Simulation summary

Calculations on a (010) thin film of gallium (about 12 Å thick) with HSE06 yield a theoretical Eg of 0.00 eV.
Calculations on a neutral Sc-site vacancy (VSc) (site 1 of 2) in ordered YSc1.5In1.5N4 (Cmm2) (32-atom cell) with r²SCAN yield a mean outward relaxation of the nearest neighbours around the defect of 0.225 Å and a largest atomic shift in the host crystal of 0.254 Å.
Calculations on a Ge-on-As substitution (GeAs) in ScBa2AsO6 (Fm-3m) (1 in 4) with PBEsol yield an energy of substitution of 0.32 eV.
With PET-OMat-S (machine-learned potential), we obtain for Nb2CrFe2Ru (C2/m) a G_Hill of 64.83 GPa, a VRH-averaged elastic modulus E of 172.4 GPa, an ω_max(Γ) of the simulation cell of 323.8 1/cm, a formation energy referenced to the R-3m phases of Nb2CrFe3 and Nb2CrRu3 of -9.131 meV atom⁻¹, a Voigt-Reuss-Hill Poisson ratio ν_VRH of 0.330 and an aggregate compressional wave velocity VP of 5.336 km/s.
Calculations on a Br-on-Se substitution (BrSe) (site 2 of 3) in barium triselenide (P21212) (1 in 24) with r²SCAN (remark: doubtful) yield an energy of substitution of -0.66 eV.
With SOGGA, we obtain for Al2Nb5TiC4 (P3m1) a N(E) within ~0.4 eV of EF of 0.322 states/eV per atom.
Calculations on Zr3Ti3Ir2 (R32) with PET-OMat-S (machine-learned potential) yield a formation energy from the elements of -0.50 eV per atom.
With PBEsol, we obtain for a neutral Pt-site vacancy (VPt) (site 4 of 4) in Pt9Ti2Zr (P4/mmm) (24-atom cell) (remark: doubtful: the average over energy may be far from the value at the Fermi level itself, and can even change the other way) a N(E) within ~0.4 eV of EF of 0.571 states/eV per atom.
Calculations on the (010) surface of Y5ZrN6 (C2/m) (10.2 Å film) with HSE06 yield a theoretical Eg of 0.00 eV.
With HSE06, we obtain for TiInNaF6 (P312) (remark: doubtful: two programs disagree under PBEsol) a cell length c of 5.739 Å.
With r²SCAN, we obtain for the (010) face of TiY5N6 (C2/m) (10.1 Å film) a mean nearest-neighbor separation of 2.188 Å, a film thickness (nucleus to nucleus) of 8.401 Å and a minimum interatomic distance of 1.903 Å.
Experimentally, Nd2Ru2O7 (Fd-3m) has an ordered moment of 1.54 μB (for Nd, at 0.4 K, by neutron diffraction, on a powder). With r²SCAN, we obtain for neodymium ruthenate (I41/amd) (remark: doubtful) a N(E) within ~0.4 eV of EF of 0.315 states/eV per atom, a spin polarisation near the Fermi level of 88.54 % and a largest local spin magnetic moment μ_spin of 2.655 μB.